Simulation summary

- gamma-KNO3, uniaxial strain ∥ [1-100]: +2%: DFT-PBE (remark: without LO-TO splitting) top optical phonon 1342 cm-1
- TiNbSe2Te2 (Pm): MACE-MPA-0 (machine-learned potential) (remark: without LO-TO splitting) top optical phonon 272 cm-1
- delafossite AlCuO2 (R-3m): DFT-PBE (remark: without LO-TO splitting) top optical phonon 731 cm-1; vs measured: highest zone-centre phonon = 767.2 cm⁻¹ (rhombohedral delafossite, Raman spectroscopy)
- CGe2Si (P-6m2), 1.5 GPa: rev-vdW-DF2 (remark: without LO-TO splitting) top optical phonon 493 cm-1